Simulation summary

- cubic rubidium calcium bromide: DFT-HSE06 volume per atom 37 Å³ per atom
- 4Hb-TaS2 (P63/mmc): r²SCAN+D3(BJ) volume per atom 19 Å³ per atom; vs measured: TaS2 (Fmm2): volume 35.06 Å³/atom (diffraction)
- Y2TiRh3 (P4/mmm): DFT-r2SCAN volume per atom 18 Å³ per atom
- silica (I4̄2d): DFT-PBEsol volume per atom 15 Å³ per atom; vs measured: SiO2 (P3221): volume 12.56 Å³/atom (diffraction)
- WNi3 (Pm-3m): DFT-r2SCAN volume per atom 12 Å³ per atom
- Ga₃PSb₂ (P3m1): DFT-r2SCAN volume per atom 26 Å³ per atom
- SiGe (I2₁2₁2₁): GFN1-xTB (tight binding) volume per atom 23 Å³ per atom
- ScNbP2 (R3m): DFT-PBEsol volume per atom 17 Å³ per atom
- MgCdSn₂O₆ (Pm): DFT-HSE06 volume per atom 14 Å³ per atom
- Zn2PN3 (Cmc21): DFT (LDA) volume per atom 10 Å³ per atom
- Mg₄ZnO₅ (R3̄m), (0001)-plane biaxial strain: -0.8%: PET-OMAD-S (machine-learned potential) volume per atom 9 Å³ per atom
- delafossite silver gallium oxide (R3̄m), pressure: 5 GPa: PET-OMat-S (machine-learned potential) volume per atom 12 Å³ per atom; vs measured: AgGaO2 (Pna21) at ambient pressure: volume 13.59 Å³/atom (293 K, diffraction)